Simulation summary

Formula, Symmetry, Case, Functional, Theoretical band gap [eV], measured
NbSn2Se6, C2/m, using the NbSn2S6 cell parameters, HSE06+D3(BJ), 0.0, -
ZnWO4, P2/c, on the lattice of MnWO4, SCAN, 3.1, -
Ni5CuSb2, R3m, "R3m-ordered, unlike-pair fraction 75%", HSE06, 0.0, -
HfO2, P42/nmc, -1.6% uniaxial strain along [110], HSE06, 6.3, unstrained HfO2 (phase not stated): band gap 5.65 eV (indirect)
PtPdLiGa, P4mm, -, r²SCAN+SOC, 0.0, -
AgRu7, Fm-3m, on the lattice of AgAl7, N12, 0.0, -
Ba3CdO4, Amm2, on the lattice of Ba3PbO4, WC, 0.3, -
Sn5SiGe6, P3m1, "ε_biax = -3% in the (0001) plane, all other strains zero", MS-B86bl, 0.0, -
LiAsO2, P4/nmm, -, PBEsol, 0.8, -
InS, Pnnm, +1.5% uniaxial strain along [001], GLLB-SC, 2.9, "unstrained InS (Pnnm): band gap 1.9 eV (single crystal, 300 K, optical measurements)"
VCr7, I4/mmm, at 2 GPa, HISS, 0.0, -
Ga2Al4P3Sb3, P-4m2, -, TASK, 1.4, -
Mn2RhSe4, C2/m, parallel spin alignment, HSE06, 0.0, -
2H delafossite YCuO2, -, "ε_biax = +2.4% in the (10-10) plane, all other strains zero", DD-RSH-CAM, 4.8, unstrained YCuO2 (phase not stated): optical gap 3.5 eV
Ni3Pd2CuSn2, Pm, -, OFR2, 0.0, -
CdZnSeTe, P4/nmm, -, PBEsol, 0.0, -